Simulation summary

[hybrid DFT (HSE06)] NaZn2F5 (Cmcm, #63): calculated band-gap energy = 6.2 eV
[hybrid DFT (HSE06)] Sr7Bi16TiO48 (C2/m, #12): calculated band-gap energy = 0.0 eV
[hybrid DFT (HSE06)] Cu2HgGeTe3S (Cm, #8): calculated band-gap energy = 0.4 eV
[hybrid DFT (HSE06)] Yb2Te5O13 (P-1): calculated band-gap energy = 3.8 eV
[r2SCAN+rVV10] Ca2LaN (P4/nmm, #129): calculated band-gap energy = 0.0 eV
[r2SCAN+rVV10] Zn4Te3Se (I-42m, #121): calculated band-gap energy = 1.7 eV
[an optimally tuned hybrid with spin-orbit coupling] zinc-blende ZnSe (F-43m): calculated band-gap energy = 2.8 eV [experimental value: band gap 2.7 eV (bulk)]
[r2SCAN+U+rVV10] Cu2ZnO4 (I41/amd, #141): calculated band-gap energy = 0.8 eV
[DFT (r2SCAN)] TiP-type HfP (P63/mmc): calculated band-gap energy = 0.0 eV
[hybrid DFT (HSE06)] Bi3ScO6 (R-3, #148): calculated band-gap energy = 3.4 eV
[hybrid DFT (HSE06)] K2NiF4-type barium orthoplumbate: calculated band-gap energy = 2.5 eV [experimental value: band gap 1.45 eV (powder, diffuse reflectance)]
[hybrid DFT (HSE06)] CsYHgTe3 (Cmcm, #63): calculated band-gap energy = 1.7 eV